## NbTi3O8 (P2/m), biaxially strained by +2% in the (010) plane, cell otherwise fixed
vdW-DF-cx results
energy relative to the unstrained cell: 12.76 meV/atom
mean in-plane stress, positive in tension: 8.815 GPa

## Ti2TaAl3 (Pmmm), biaxially strained by +3% in the (100) plane, cell otherwise fixed
EAM (force field) results
remark: doubtful: it relaxed to a cell whose proportions differ from the given one's by over 8%
energy relative to the unstrained cell: 17.83 meV/atom
mean in-plane stress, positive in tension: 4.963 GPa

## titania (P3_221)
GFN1-xTB (tight binding) results
energy relative to the P3121 structure: 0.00 meV/atom

## CuAl2-type Zr2Fe
rev-vdW-DF2 results
density of states within about 0.2 eV of the Fermi level: 0.988 states/eV per atom

## tetragonal BiOCl (P4/nmm)
PET-MAD-S 1.6+D3(BJ) (machine-learned potential) results
volume: 19 Å³ per atom
measured: volume 18.49 Å³/atom (293 K, diffraction)

## SrPbZr2O6 (I-42m), +2% [100] uniaxial strain
DFT-PBEsol results
remark: doubtful
hole mass (harmonic mean over directions): 1.642 m_e

## wurtzite gallium(III) nitride (P6_3mc), at 16 GPa
PW91 results
volume: 11 Å³ per atom
measured: GaN (P63mc) at ambient pressure: volume 11.52 Å³/atom (diffraction)

## HfZr4C2P3 (R-3m)
SevenNet-0 (machine-learned potential) results
remark: without LO-TO splitting
highest zone-center phonon frequency: 432 cm⁻¹

## SnGeTe2, 2D form
DFT-PBEsol results
remark: doubtful
electron affinity: 3.3 eV

## Ba2ZrTiO6 (P4/mmm)
RPBE results
volume: 14 Å³ per atom

## W2SSe3 (P3m1), +0.75% [1-100] uniaxial strain
r2SCAN+rVV10 results
calculated smallest direct gap: 1.300 eV

## InSc3N4 (Pmm2), +2% biaxial strain in the (001) plane
DFT-r2SCAN results
energy relative to the unstrained cell: 7.111 meV/atom
mean in-plane stress, positive in tension: 4.043 GPa

## ZrPtSi (F-43m), keeping the TiPtSi lattice
DFT-PBE results
Poisson's ratio (Hill average): 0.359
longitudinal speed of sound in a polycrystal: 5.859 km/s
transverse speed of sound in a polycrystal: 2.747 km/s
elastic Debye temperature: 357.1 K

## Mn3Fe3Ga2 (C2/m), +2.4% biaxial strain in the (010) plane
DFT-r2SCAN results
density of states within about 0.2 eV of the Fermi level: 0.537 states/eV per atom
spin polarisation near the Fermi level: -11.52 %
largest spin moment on one atom: 2.869 μB

## HgMg3S2Se2 (P3m1)
DFT-PBEsol results
mean electron effective mass: 0.15 electron masses

## La2YAl3O9 (Cmmm)
DFT-PBE results
hole mass (harmonic mean over directions): 0.867 m_e